When the V_{As} (q = 0) defect in InAsO4 (space group Cmcm) (36-site supercell) is calculated with GGA-PBEsol (remark: doubtful: the cell isn't fully relaxed), the calculated widest gap near the Fermi level is 0.475 eV and the calculated gap between filled and empty levels is 0.475 eV.
When Pb2CdSe2Te (space group Immm) is calculated with HSE, the calculated widest gap near the Fermi level is 0.224 eV and the calculated gap between filled and empty levels is 0.224 eV.
When Sb substituting for Se (2-fold site) in PbSe3 (space group Pnma) (1 in 24) is calculated with HSE, the calculated widest gap near the Fermi level is 0.298 eV, the calculated gap between filled and empty levels is 0.298 eV, the net spin moment of the cell is 1 μB and the largest spin moment on one atom is 0.271 μB.
We ran HSE on the V_{K} (q = 0) defect in KAgCdS2 (space group P2/c) (30-site supercell) and found that its calculated widest gap near the Fermi level is 2.921 eV and its calculated gap between filled and empty levels is 0.000 eV. Experimentally, undoped KAgCdS2 (alloy, P-3m1) has a band gap of 1.92 eV (diffuse reflectance).
We ran N12-SX on the N_{P} defect (site 3 of 3) in Ga8P6AsSb (space group Amm2) (16.7% N-doped) and found that its calculated widest gap near the Fermi level is 0.259 eV and its calculated gap between filled and empty levels is 0.259 eV.
We ran LDA on the Au_{Ge} defect in MgGeO3 ilmenite (sublattice concentration 1/14) and found that its calculated widest gap near the Fermi level is 1.692 eV and its calculated gap between filled and empty levels is 0.459 eV. In the lab, undoped MgGeO3 (Pbca) shows an optical gap of 5.68 eV (polycrystal, 295 K, diffuse reflectance).
We ran r²SCAN on MgFeF4 (space group C2/c) and found that its calculated widest gap near the Fermi level is 2.071 eV and its calculated gap between filled and empty levels is 1.175 eV.
We ran MS1 on Ca2Ni2OF11 (space group P1) (distant dopant pair) and found that its calculated widest gap near the Fermi level is 1.579 eV and its calculated gap between filled and empty levels is 1.579 eV.